Computed values

zincblende CuCl [No. 216] by DFT-LDA => volume 17.6 Å³ per atom; vs measured: volume = 19.90 Å³/atom (diffraction)
SnPtSe<sub>4</sub>, sheet by DFT (PBEsol) => ionization energy 5.45 eV
matlockite-type SrFBr by DFT (PBEsol) => volume 21.3 Å³ per atom
Fe<sub>2</sub>Ni, (10-10) film, ~10 Å slab cut parallel to {211} of the cubic parent structure, with Al occupying the outermost Fe sites by DFT (PBE) => magnetic moment 1.07 μB per atom
orthorhombic MgSn<sub>5</sub>O<sub>6</sub> [No. 25], sheet, number of layers: 2 by PBEsol+D3(BJ) (remark: doubtful) => electron affinity 3.70 eV
trigonal Hf<sub>3</sub>TiS<sub>8</sub> [No. 164], sheet, 1-layer slab by DFT (r2SCAN) => electron affinity 5.54 eV
rhombohedral Al<sub>4</sub>As<sub>3</sub>Sb [No. 160] by DFT (PBE) => elastic constant C13 30.76 GPa, elastic constant C33 125.3 GPa, elastic constant C44 31.80 GPa, Poisson's ratio (Hill average) 0.254, Vickers hardness (empirical estimate) 5.458 GPa, longitudinal speed of sound in a polycrystal 5.402 km/s
orthorhombic Sc<sub>2</sub>AlN<sub>3</sub>(001) [No. 71], 18.3 Å thick by DFT (PBEsol) => calculated smallest direct gap 0.684 eV
Mo(001), 9.5 Å thick by DFT (PBEsol) => work function 3.88 eV; vs measured: work function = 4.5 eV (single crystal, (001) face, thermionic emission)
trigonal SnSiC<sub>2</sub> [No. 156], gallium dopant on a silicon site (site 1 of 2), site fraction 1/8 by DFT (PBEsol) => lattice constant a 3.325 Å, lattice constant c 11.01 Å, mean distance from the doped site to its 4 nearest neighbours 2.067 Å, change in volume per atom 0.842 %
monoclinic LaYNb<sub>2</sub>O<sub>8</sub> [No. 3] by DFT (PBE) (remark: doubtful: it includes the strain energy of another functional's geometry) => formation energy -3.17 eV per atom
orthorhombic NiGe(010), 3.4 Å thick by DFT (PBEsol) => surface energy 1.50 J/m²